[LDA] KZnP (space group P-6m2): theoretical width of the largest electronic gap close to E_F = 0.789 eV, theoretical energy of the lowest unoccupied state relative to the highest occupied state = 0.789 eV
[GW (G0W0@r²SCAN)] Ruddlesden–Popper Ba₃Sn₂O₇, Pb substituting for Sn, site fraction 1/4: theoretical width of the largest electronic gap close to E_F = 2.644 eV, theoretical energy of the lowest unoccupied state relative to the highest occupied state = 2.644 eV
[LDA] strontium orthostannate (Sr₂SnO₄) (space group Cmce): theoretical width of the largest electronic gap close to E_F = 2.910 eV, theoretical energy of the lowest unoccupied state relative to the highest occupied state = 2.910 eV [observed: optical gap 4.6 eV (roughly, at an unstated temperature, by optical absorption)]
[HSE06] tetragonal silver indium sulfide: theoretical width of the largest electronic gap close to E_F = 1.514 eV, theoretical energy of the lowest unoccupied state relative to the highest occupied state = 1.514 eV [observed: band gap 1.9 eV (chalcopyrite)]
[HSE06] BaNbO₃ (space group P6₃/mmc), vanadium substituting for Nb, site fraction 1/8 (remark: doubtful: the moment doesn't fit the electron count, so bands are partly filled on this k-mesh): theoretical width of the largest electronic gap close to E_F = 1.760 eV, theoretical energy of the lowest unoccupied state relative to the highest occupied state = 0.000 eV, cell spin magnetic moment = 3 μ_B, largest local magnetic moment (spin contribution) = 2.101 μ_B
[HSE06] Zn₂PN₃ (space group Cmc2₁), Pt substituting for Zn, site fraction 1/12: theoretical width of the largest electronic gap close to E_F = 1.881 eV, theoretical energy of the lowest unoccupied state relative to the highest occupied state = 1.881 eV [observed: undoped Zn2PN3 (Cmc21): band gap 3.7 eV (powder, diffuse reflectance)]
[r²SCAN0] KBiSe₂ (space group R3m), neutral missing Se atom (site 1 of 2), 28 atoms/cell: theoretical width of the largest electronic gap close to E_F = 2.144 eV, theoretical energy of the lowest unoccupied state relative to the highest occupied state = 2.144 eV [observed: KBiSe2 (R-3m): optical gap 1.09 eV (at room temperature, by diffuse reflectance, on a powder)]
[GW (G0W0@PBE)] GaAlS₃ (space group Pnma), neutral antisite Al on the Ga sublattice, 40 atoms/cell: theoretical width of the largest electronic gap close to E_F = 4.093 eV, theoretical energy of the lowest unoccupied state relative to the highest occupied state = 4.093 eV
[HSE06] Pb6STe5 (space group P-3m1): theoretical width of the largest electronic gap close to E_F = 1.054 eV, theoretical energy of the lowest unoccupied state relative to the highest occupied state = 1.054 eV
[SCAN0] K₂BaSnI₆ (space group R3): theoretical width of the largest electronic gap close to E_F = 4.489 eV, theoretical energy of the lowest unoccupied state relative to the highest occupied state = 4.489 eV
[PBEsol+SOC] delafossite LaCuO₂: theoretical width of the largest electronic gap close to E_F = 2.330 eV, theoretical energy of the lowest unoccupied state relative to the highest occupied state = 2.330 eV
[HSE06] Cs₂PdSeTe (space group Imm2), neutral Cs self-interstitial, 35 atoms/cell: theoretical width of the largest electronic gap close to E_F = 1.468 eV, theoretical energy of the lowest unoccupied state relative to the highest occupied state = 0.000 eV
[LDA+U] CuSn2GaO4 (space group C2/m), S substituting for O (next to 1 Ga and 3 Sn), 1 in 16: theoretical width of the largest electronic gap close to E_F = 1.205 eV, theoretical energy of the lowest unoccupied state relative to the highest occupied state = 1.205 eV
[BEEF-vdW] orthorhombic copper cadmium germanium sulfide, Hg substituting for Cd, with 25% mercury: theoretical width of the largest electronic gap close to E_F = 0.281 eV, theoretical energy of the lowest unoccupied state relative to the highest occupied state = 0.281 eV [observed: undoped Cu2CdGeS4 (orthorhombic wurtzite-like, Pmn21): band gap 2.05 eV (quoted from earlier experiment)]
[HSE06] Ba₂CdSe₂F₂ (space group P4̄m2): theoretical width of the largest electronic gap close to E_F = 2.862 eV, theoretical energy of the lowest unoccupied state relative to the highest occupied state = 2.862 eV
[HSE06] Cd2ZnTe3 (space group Cc), Cu substituting for Cd (site 1 of 2), 1 in 12: theoretical width of the largest electronic gap close to E_F = 1.598 eV, theoretical energy of the lowest unoccupied state relative to the highest occupied state = 0.000 eV